First-principles data

Crystal & Space group & System & experiment & Theory & Calculated maximum gap around the Fermi energy [eV] & Calculated energy gap between occupied and unoccupied states [eV] \\
\hline
gallium monoselenide & P6̄m2, No. 187 & - & band gap 2.0 eV (300 K) & PBEsol+D3(BJ) & 0.661 & 0.661 \\
MgZnO2 & R-3m & neutral O vacancy, 28-atom cell & Mg0.5Zn0.5O (alloy): band gap 4.5 eV (film) & DFT (PBEsol) & 2.451 & 2.451 \\